Calculated properties

According to PBEsol, C1 Ge1 Si1 Sn1 (Cm, #8) (under an applied pressure of 10 GPa) has a cell volume per atom of 16.1 A^3/atom.
At the GFN1-xTB (tight binding) level, titanium trisulfide (P21/m, #11) (under biaxial strain of -1.5% in the (001) plane) shows a directionally averaged hole effective mass (harmonic mean) of 1.408 m_0. As measured, unstrained TiS3 (P21/m) has a hole mass of 0.37 m_e (along a, nano-ARPES).
At the PBEsol level, ordered K0.5Na0.5NbO3 (R3, #146) (remark: doubtful) shows a directionally averaged hole effective mass (harmonic mean) of 1.736 m_0.
According to GLLB-SC, w-BN (P63mc) (+1.5% biaxial strain in the (0001) plane) has a computed lowest direct bandgap of 10.64 eV. As measured, BN (hexagonal (layered), P63/mmc) has a smallest direct gap of 6.42 eV (film, 300 K, photocurrent excitation spectroscopy).